Simulation summary

Crystal	Space group	Case	Functional	Remark	Result	lab value
GeBiInTe4	I-4m2	external pressure of 6 GPa	PBE	-	volume change -11.43 %	-
lanthanum yttrium oxide	C2/m	(001) plane strained biaxially by -2%	SevenNet-0 (machine-learned potential)	-	E(ε) − E(0) 9.198 meV atom⁻¹; average in-plane normal stress (+ tensile, − compressive) -4.889 GPa	-
wurtzite BeS	P63mc	at 20 GPa	PBEsol	-	min. optical phonon freq. at Γ (imag. as negative) 141.2 1/cm; direction-averaged optical dielectric constant 5.766	-
Y2InGaO6	P-6m2	-	PBEsol	-	calculated smallest direct gap 2.402 eV	-
ZrTiS4	P-3m1	+2% biaxial strain in the (0001) plane	HSE06	doubtful: the step to a band edge, which was taken from another method's bands, may not hold here	calculated smallest direct gap 0.971 eV	-
FeSeO3F	P21/c	-	r2SCAN	-	largest atomic spin magnetic moment 4.160 μB	-
RbCdSb	P4/nmm	(001) plane strained biaxially by -1.2%	PBEsol	-	E(ε) − E(0) 1.763 meV atom⁻¹; average in-plane normal stress (+ tensile, − compressive) -0.626 GPa	-
TiMoH	Amm2	(001) plane strained biaxially by -2.4%	PBEsol	-	density of states within about 0.2 eV of the Fermi energy 0.647 states/eV per atom; mean Fermi velocity ⟨vF⟩ 4.325 10⁵ m/s; E(ε) − E(0) 16.06 meV atom⁻¹; average in-plane normal stress (+ tensile, − compressive) -9.611 GPa	-
Hf3Sn3N8	R-3m	(11-20) plane strained biaxially by +1%	PET-MAD-S 1.6 (machine-learned potential)	-	E(ε) − E(0) 3.356 meV atom⁻¹; average in-plane normal stress (+ tensile, − compressive) 4.039 GPa	-
thortveitite-type yttrium disilicate	-	+3% uniaxial deformation along [001]	r2SCAN	-	unit-cell edge length a 6.836 angstrom; b-axis length 8.880 angstrom; cell parameter along the c axis 4.877 angstrom; crystal density 3.966 g/cc; average distance from each atom to its closest neighbor 1.744 angstrom; shortest O–neighbor distance in the first coordination shell 1.628 angstrom	Y2Si2O7 (C2/m): a = 6.873, b = 8.97, c = 4.718 Å (298 K, on the paper's own axes); unstrained Y2Si2O7 (β, C2/m): density 4.02 g/cm³ (theoretical (X-ray) density)
Ta3Te2	Aem2	-	MACE-MPA-0 (machine-learned potential)	-	V/N 26.9 Å^3/atom	-
InGaAl4As6	C222	(001) plane strained biaxially by -1.2%	LDA	-	calculated VBM–CBM gap 1.10 eV	-